{"formula": "ZnAlBiTe", "sg": "R3m", "xc": "PET-OMat-S (machine-learned potential)", "Voigt–Reuss–Hill shear modulus [GPa]": 23.95, "Hill Young's modulus E_H [GPa]": 59.90, "elastic stiffness coefficient c11 [GPa]": 74.84, "elastic stiffness coefficient c12 [GPa]": 24.96, "elastic stiffness coefficient c13 [GPa]": 19.27, "elastic stiffness coefficient c33 [GPa]": 83.92}
{"formula": "trigonal zirconium carbide Zr2C", "sg": "P-3m1, No. 164", "case": "constrained to the Ta2C lattice", "xc": "HSEsol", "calculated energy band gap [eV]": 0.00}
{"formula": "tetragonal nickel silicide NiSi2", "sg": "I4/mcm, No. 140", "case": "constrained to the NiAl2 lattice", "xc": "PBEsol", "electronic density of states near the Fermi level (within about 0.2 eV) [states/eV per atom]": 0.437, "ħω_p (directional average) [eV]": 5.591, "ab-plane unscreened plasma frequency [eV]": 5.885, "direction-averaged ρλ [10⁻¹⁶ Ω m²]": 10.28, "product of resistivity and electron mean free path in the ab plane [10⁻¹⁶ Ω m²]": 9.411, "observed": "unstrained NiSi2 (Fm-3m): plasma energy 4.6 eV"}
{"formula": "rhombohedral Rh", "sg": "R-3m, No. 166", "xc": "SOGGA", "lowest Γ-point phonon frequency excluding acoustic modes (imaginary reported as negative) [cm-1]": 126.3}
{"formula": "rhombohedral Cd2Zn3SeTe4", "sg": "R3m, No. 160", "xc": "Stillinger-Weber (force field)", "average volume per atom [Å³ per atom]": 29.3}
{"formula": "trigonal Ga4P3As", "sg": "P3m1, No. 156", "case": "biaxially strained by -0.5% in the (11-20) plane", "xc": "r2SCAN+D4", "direction-averaged optical dielectric constant": 9.544, "long-wavelength index of refraction (isotropic average)": 3.089}
{"formula": "tetragonal scandium gallium aluminum nitride ScGa3Al2N6", "sg": "P-4m2, No. 115", "xc": "r2SCAN", "a [Å]": 3.199, "lattice parameter c [Å]": 13.56, "mass per unit volume [g/cc]": 4.692, "mean nearest-neighbour distance [Å]": 1.940}
{"formula": "hexagonal lithium beryllium arsenide LiBeAs", "sg": "P63mc, No. 186", "xc": "r2SCAN", "a [Å]": 3.856, "lattice parameter c [Å]": 6.236, "mass per unit volume [g/cc]": 3.758, "mean nearest-neighbour distance [Å]": 2.383, "observed": "LiBeAs (ZrSiS type, P4/nmm): density 3.41 g/cm³ (single crystal)"}
{"formula": "rhombohedral Pd6Te3Se", "sg": "R3, No. 146", "xc": "HSE06", "E_f [eV/atom]": -0.51}
{"formula": "tetragonal CaIn4Zn2 intermetallic", "sg": "I4/mmm, No. 139", "xc": "N12", "electronic density of states near the Fermi level (within about 0.2 eV) [states/eV per atom]": 0.346}
{"formula": "cubic Ca2PdCu intermetallic", "sg": "Fm-3m, No. 225", "xc": "HSE06", "lowest Γ-point phonon frequency excluding acoustic modes (imaginary reported as negative) [cm-1]": 58.28}
{"formula": "hexagonal HfAgZn intermetallic", "sg": "P-6m2, No. 187", "xc": "PBEsol", "E_f [eV/atom]": -0.14}
{"formula": "tetragonal silver mercury lead telluride Ag2HgPbTe4", "sg": "I-42m, No. 121", "xc": "r2SCAN", "mass per unit volume [g/cc]": 6.757, "mean nearest-neighbour distance [Å]": 2.799, "a [Å]": 6.554, "lattice parameter c [Å]": 12.98, "average Pb-site bond length (4 nearest neighbors) [Å]": 2.924}
{"formula": "rhombohedral In4BAs5", "sg": "R3m, No. 160", "case": "constrained to the Ga4BAs5 lattice", "xc": "r2SCAN", "electronic density of states near the Fermi level (within about 0.2 eV) [states/eV per atom]": 0.039}
{"formula": "Fe8Co2InSn", "sg": "I4/mmm", "xc": "PET-OMat-S (machine-learned potential)", "average volume per atom [Å³ per atom]": 12.9}
{"formula": "rhombohedral copper molybdenum bromide Cu2MoBr6", "sg": "R-3, No. 148", "case": "under biaxial strain of +2.4% in the (0001) plane, other dimensions fixed", "xc": "rVV10", "remark": "without LO-TO splitting", "highest-frequency Γ mode without LO–TO splitting [cm-1]": 208}
{"formula": "orthorhombic W2Cr3Mo intermetallic", "sg": "Amm2, No. 38", "xc": "revTPSS", "electronic density of states near the Fermi level (within about 0.4 eV) [states/eV per atom]": 0.703}
{"formula": "trigonal tungsten zirconium titanium nitride W2ZrTiN4", "sg": "P3m1, No. 156", "xc": "PBEsol", "electron-phonon resistivity at 300 K [μΩ·cm]": 57.5}
{"formula": "L12 TiPt3", "sg": "Pm-3m", "case": "-1% uniaxial strain along [111]", "xc": "PBEsol", "electronic density of states near the Fermi level (within about 0.2 eV) [states/eV per atom]": 0.423, "Fermi velocity averaged over the Fermi surface [10⁵ m/s]": 2.576, "energy relative to the unstrained structure [meV/atom]": 1.845, "longitudinal stress in uniaxial tension (+) or compression (−) [GPa]": -4.008}
{"formula": "trigonal tantalum niobium hafnium carbide Ta3NbHf2C6", "sg": "P3m1, No. 156", "xc": "PBEsol", "elastic stiffness coefficient c33 [GPa]": 559.7, "elastic stiffness coefficient c44 [GPa]": 255.9, "VRH Poisson's ratio": 0.206, "polycrystalline longitudinal elastic wave velocity v_l [km s⁻¹]": 6.846, "speed of sound (shear waves, polycrystal) [km s⁻¹]": 4.168, "Debye temperature (elastic) [K]": 610.1}
{"formula": "MgYPt2", "sg": "P4/mmm", "xc": "PBEsol", "lowest Γ-point phonon frequency excluding acoustic modes (imaginary reported as negative) [cm-1]": 95.90}
{"formula": "monoclinic SnHfSi2O8", "sg": "P2/m, No. 10", "xc": "PBEsol", "hole effective mass (harmonic mean over directions) [m_0]": 1.515, "Voigt–Reuss–Hill shear modulus [GPa]": 132.3, "Hill Young's modulus E_H [GPa]": 336.9, "VRH Poisson's ratio": 0.273, "polycrystalline longitudinal elastic wave velocity v_l [km s⁻¹]": 7.994}
{"formula": "monoclinic chromium silver selenide CrAgSe4", "sg": "P2/m, No. 10", "xc": "PBEsol", "bulk modulus B [GPa]": 43}
{"formula": "VCrIr3Fe3", "sg": "P-6m2", "xc": "r2SCAN", "remark": "doubtful", "lowest Γ-point phonon frequency excluding acoustic modes (imaginary reported as negative) [cm-1]": 96.58}